{"compound": "Ga3Al3AsP2Sb3", "space_group": "P31m", "method": "PBE+D3(BJ)", "bulk modulus B0 [GPa]": 64}
{"compound": "Zn2SSe", "space_group": "Pmc21", "system": "(010) surface, 13.4 Å film", "method": "DFT-PBEsol", "surface formation energy [J m-2]": 0.40}
{"compound": "willemite-II Si3N4", "space_group": "I-43d", "system": "neutral Si-on-N antisite defect, 28-atom cell, Si-rich", "method": "DFT-PBEsol", "energy of formation [eV]": 5.77}
{"compound": "2H-SnS2", "space_group": "P-3m1", "system": "sheet, 2 layers", "method": "DFT-r2SCAN", "IP [eV]": 7.08, "experiment": "SnS2 (P-3m1): ionisation energy = 6.44 eV (single crystal, 300 K, slight surface contamination, possible band bending, XPS)"}
{"compound": "SnPtTe4(110)", "space_group": "Imma", "system": "11.4 Å film", "method": "DFT-PBEsol", "nearest-neighbor distance averaged over all atoms [Å]": 2.689, "z_max − z_min of the slab's atomic positions [Å]": 8.819, "minimum nearest-neighbour distance [Å]": 2.626}
{"compound": "Ta3Mo", "space_group": "P4/mmm", "method": "DFT (LDA)", "density [g/cc]": 16.03, "nearest-neighbor distance averaged over all atoms [Å]": 2.780, "average bond length from Mo to its 8 closest atoms [Å]": 2.780, "average bond length from Ta to its 8 closest atoms [Å]": 2.780}
{"compound": "rock-salt NbC(001)", "system": "13.3 Å film", "method": "DFT-PBEsol", "work function φ [eV]": 3.80, "experiment": "NbC (Fm-3m): work function = 4.02 eV (298 K)"}
{"compound": "PtPdSi(010)", "space_group": "C2/m", "system": "7.9 Å film", "method": "DFT-PBE", "density of states within about 0.2 eV of the Fermi energy [states/eV per atom]": 0.544}
{"compound": "Al2B3P5", "space_group": "Cm", "system": "substitutional Si impurity at the B site (site 3 of 3), 1 in 9", "method": "DFT-PBEsol", "computed largest energy gap near the Fermi level [eV]": 0.427, "computed ε(lowest unoccupied) − ε(highest occupied) [eV]": 0.000}
{"compound": "MgGeN2(11-20)", "space_group": "P3m1", "system": "9.6 Å film", "method": "PBE+D3", "electron affinity (EA) [eV]": 3.92}
{"compound": "Ti2SeS", "space_group": "Imm2", "method": "GFN1-xTB (tight binding)", "density of states within about 0.4 eV of the Fermi energy [states/eV per atom]": 3.135}
{"compound": "YSc3O6", "space_group": "R3", "system": "Ti substituting for Sc (site 1 of 3), 1 in 12", "method": "DFT-PBEsol", "net magnetic moment of the simulation cell (spin only) [μ_B]": 0.999, "largest local spin magnetic moment μ_spin [μ_B]": 0.705}
{"compound": "HfIr3", "space_group": "Pm-3m", "system": "Zr substituting for Hf, 1 in 8", "method": "DFT-PBEsol", "density of states within about 0.4 eV of the Fermi energy [states/eV per atom]": 0.728}
{"compound": "metacinnabar (HgS)", "system": "(110) surface plane, 8.3 Å film", "method": "PET-MAD-S 1.6 (machine-learned potential)", "surface formation energy [J m-2]": 0.22}
{"compound": "wurtzite GaP", "space_group": "P63mc", "system": "(10-10) surface, 6.6 Å film", "method": "DFT-PBE", "remark": "doubtful: it includes the strain energy of another functional's geometry", "surface formation energy [J m-2]": 0.61, "experiment": "GaP (zinc-blende, F-43m): surface energy = 1.9 J/m² ((110) face)"}
{"compound": "B2 NiAl", "space_group": "Pm-3m", "system": "substitutional In impurity at the Al site, 1 in 16", "method": "DFT (LDA)", "density of states within about 0.4 eV of the Fermi energy [states/eV per atom]": 0.402}
{"compound": "ZrLi", "space_group": "P4/nmm", "method": "DFT-PBEsol", "formation energy [eV per atom]": 0.09}
{"compound": "rock-salt SrO(001)", "system": "13.0 Å film", "method": "HSE06@PBE", "computed bandgap [eV]": 3.81, "experiment": "bulk SrO (Fm-3m): band gap = 5.7 eV"}
{"compound": "B2 AlRu", "space_group": "Pm-3m", "system": "(110) surface, 4.2 Å film", "method": "BLYP", "density of states within about 0.2 eV of the Fermi energy [states/eV per atom]": 1.475}
{"compound": "Ti4AlSi3", "space_group": "Pm", "system": "Ga substituting for Si (site 2 of 3), 16.7% Ga", "method": "DFT-PBEsol", "density of states within about 0.4 eV of the Fermi energy [states/eV per atom]": 0.560}
{"compound": "MnP-type MoAs(001)", "space_group": "Pnma", "system": "9.7 Å film", "method": "DFT-PBE", "work function φ [eV]": 3.54}
{"compound": "InGaBi2(11-20)", "space_group": "P3m1", "system": "9.2 Å film", "method": "DFT-PBEsol", "IP [eV]": 4.37}
{"compound": "Si4C3Ge", "space_group": "Pmm2", "system": "substitutional Al impurity at the Si site (next to 2 C), 1 in 16", "method": "rev-vdW-DF2", "density of states within about 0.4 eV of the Fermi energy [states/eV per atom]": 0.072}
{"compound": "NiCuAlIn", "space_group": "I4/mmm", "method": "DFT (LDA)", "computed bandgap [eV]": 0.00}